Computed values

Within r2SCAN+SOC, In substituting for Bi in tetragonal zircon BiVO4 [I41/amd] (1 in 8) is found to have a theoretical largest eigenvalue gap in the neighborhood of the Fermi level of 2.727 eV and a theoretical E_LUMO − E_HOMO of 2.727 eV.
Within DD-PBE0+SOC, a neutral S-on-Se antisite in Hf3S4Se2 [P31m] (27-atom cell) is found to have a theoretical largest eigenvalue gap in the neighborhood of the Fermi level of 1.499 eV and a theoretical E_LUMO − E_HOMO of 1.499 eV.
Mg3ZnSn2O8 [Imm2, No. 44] was studied in GW (G0W0@r2SCAN), where its theoretical largest eigenvalue gap in the neighborhood of the Fermi level equals 4.628 eV and its theoretical E_LUMO − E_HOMO equals 4.628 eV.
V substituting for Ag in AgAlO2 [Pna21] (1 in 8) was studied in DFT-HSE06 (remark: doubtful: the moment doesn't fit the electron count, so bands are partly filled on this k-mesh), where its theoretical largest eigenvalue gap in the neighborhood of the Fermi level equals 0.978 eV, its theoretical E_LUMO − E_HOMO equals 0.000 eV, its cell spin magnetic moment equals 3.5 μB and its maximum atom-resolved spin moment equals 2.659 μB. In the lab, AgAlO2 (Pna21) shows an optical gap of 2.95 eV (at an unstated temperature, on a powder).
P substituting for Se (site 2 of 2) in Ba5SSe4 [Immm] (1 in 20) was studied in DFT-PBEsol, where its theoretical largest eigenvalue gap in the neighborhood of the Fermi level equals 1.313 eV and its theoretical E_LUMO − E_HOMO equals 0.137 eV.
A neutral Rb vacancy in RbMg4Sb3 [R-3m] (32-atom cell) was studied in optB88-vdW, where its theoretical largest eigenvalue gap in the neighborhood of the Fermi level equals 0.733 eV and its theoretical E_LUMO − E_HOMO equals 0.000 eV.
Within DFT-r2SCAN, substitutional Bi on the Ca site in fluorite calcium difluoride (substituted fraction x = 1/16) is found to have a theoretical largest eigenvalue gap in the neighborhood of the Fermi level of 5.960 eV and a theoretical E_LUMO − E_HOMO of 0.000 eV. As measured, undoped CaF2 (fluorite, Fm-3m) has a band gap of 12.0 eV.
Within DFT-HSE06, KTl2TaSe4 [I-42m, No. 121] is found to have a theoretical largest eigenvalue gap in the neighborhood of the Fermi level of 2.934 eV and a theoretical E_LUMO − E_HOMO of 2.934 eV.